Sc<sub>2</sub>GeTe [R3m, no. 160]
functional: PET-OMat-S (machine-learned potential)
bulk modulus B<sub>0</sub>: 65 GPa

Zr2Pt2GaAs [I-42d]
functional: PET-OMat-S (machine-learned potential)
remark: without LO-TO splitting
highest-frequency Γ mode without LO–TO splitting: 232 1/cm

intermetallic Fe<sub>2</sub>Pd<sub>4</sub>CuPt [Cmmm, no. 65]
functional: r2SCAN
distance from platinum to the furthest atom in its first coordination sphere: 2.759 Å

TiMoTaSe<sub>6</sub> (titanium molybdenum tantalum selenide) [P3m1, no. 156]
functional: r2SCAN
remark: doubtful: it includes the strain energy of another functional's geometry
heat of formation: -0.88 eV atom⁻¹

Ti<sub>2</sub>Nb<sub>3</sub>N<sub>5</sub> (titanium niobium nitride) [P-6m2, no. 187]
functional: PET-OMat-S (machine-learned potential)
heat of formation: -1.29 eV atom⁻¹

MnAlGe (manganese aluminum germanide) [I4mm, no. 107]
functional: BEEF-vdW
remark: without LO-TO splitting
highest-frequency Γ mode without LO–TO splitting: 390 1/cm

Ge4SnSSe4 [R3m]
functional: MACE-MPA-0 (machine-learned potential)
remark: without LO-TO splitting
highest-frequency Γ mode without LO–TO splitting: 229 1/cm

Au<sub>3</sub>Na<sub>2</sub>KSbP [R3m, no. 160]
functional: HSE06
calculated E<sub>gap</sub>: 0.71 eV

intermetallic Ag<sub>4</sub>CuIn [P3m1, no. 156]
functional: MS1
mean density of states in a window of roughly ±0.2 eV centred on E<sub>F</sub>: 0.260 states/eV per atom

intermetallic Rh<sub>5</sub>Cd [P4/mmm, no. 123], +2.4% uniaxial strain along [110], other dimensions held
functional: r2SCAN
mean density of states in a window of roughly ±0.2 eV centred on E<sub>F</sub>: 1.319 states/eV per atom
energy relative to the unstrained structure: 8.889 meV atom⁻¹
uniaxial stress (tension positive): 7.774 GPa

ordered In<sub>0.25</sub>Al<sub>0.75</sub>N [P3m1, no. 156], +2% uniaxial strain along [0001]
functional: PET-MAD-S 1.6 (machine-learned potential)
volume per atom: 11.8 Å^3/atom

ordered HgS<sub>0.5</sub>Te<sub>0.5</sub> [P3m1, no. 156], on the lattice of Cd2STe
functional: HSE06
calculated E<sub>gap</sub>: 0.00 eV

B<sub>4</sub>N<sub>3</sub>P [P3m1, no. 156]
functional: LDA
volume per atom: 7.0 Å^3/atom

SrPb<sub>3</sub>Se<sub>4</sub> (strontium lead selenide) [Cmmm, no. 65], on the lattice of SrPb3S4
functional: r2SCAN
remark: without LO-TO splitting
highest-frequency Γ mode without LO–TO splitting: 170 1/cm

ReFeB2 [Amm2]
functional: optB88-vdW
total magnetic moment per atom: 0.40 μB/atom

AgAlSTe [I212121]
functional: GW (G₀W₀@PBEsol)
calculated lowest direct bandgap: 1.996 eV

ZnBa<sub>2</sub>O<sub>2</sub>Br<sub>2</sub> [C2/m, no. 12]
functional: r2SCAN+D4
one-third of the trace of the high-frequency dielectric tensor: 3.518
long-wavelength index of refraction (isotropic average): 1.876

Pb<sub>3</sub>SnS<sub>4</sub> (lead tin sulfide) [C2/m, no. 12], +1.5% biaxial strain in the (001) plane
functional: SevenNet-l3i5 (machine-learned potential)
energy relative to the unstrained structure: 3.247 meV atom⁻¹
mean in-plane stress (negative in compression): 1.296 GPa

Al<sub>6</sub>InSb<sub>3</sub>As<sub>4</sub> [C2/m, no. 12], at 8 GPa
functional: MACE-MPA-0 (machine-learned potential)
lowest optical phonon frequency at Γ (imaginary shown as negative): 55.59 1/cm

C [Fd-3m], -1.5% biaxial strain in the (110) plane
functional: PBEsol
remark: without LO-TO splitting
highest-frequency Γ mode without LO–TO splitting: 1363 1/cm
lab value: unstrained C (diamond, Fd-3m): highest zone-centre phonon = 1332 cm⁻¹ (single crystal, Raman)

Ga<sub>2</sub>InSb<sub>2</sub> (gallium indium antimonide) [P-3m1, no. 164]
functional: WC
calculated E<sub>gap</sub>: 0.00 eV

AlGa<sub>2</sub>In<sub>3</sub>P<sub>2</sub>As<sub>4</sub> [P1, no. 1]
functional: MACE-MPA-0 (machine-learned potential)
bulk modulus B<sub>0</sub>: 63 GPa

wurtzite AlSb [P63mc]
functional: PBEsol
volume per atom: 29.3 Å^3/atom
lab value: AlSb (F-43m): volume = 28.86 Å³/atom (diffraction)

Sc2CF2 [R-3m], +1.5% biaxial strain in the (0001) plane
functional: HSE06+D3
remark: without LO-TO splitting
highest-frequency Γ mode without LO–TO splitting: 677 1/cm